{"compound": "brucite MgH2O2", "space_group": "P-3m1", "experiment": "volume 8.15 Å³/atom (diffraction)", "method": "PBE+D3(BJ)", "volume [Å³/atom]": 8.0}
{"compound": "tetragonal AgInSe2", "space_group": "P4/nmm", "method": "PET-OMat-S (machine-learned potential)", "lowest optical phonon at the zone centre (negative if imaginary) [cm⁻¹]": 25.02}
{"compound": "PbCdTe2", "space_group": "R-3m", "system": "(10-10) surface, 6.5 Å film", "method": "GGA-PBEsol", "ionization energy [eV]": 4.75}
{"compound": "NbW2S6", "system": "neutral S vacancy defect (next to 1 Nb and 2 W) in a sheet, 27-atom supercell", "method": "r2SCAN meta-GGA", "work function [eV]": 5.61}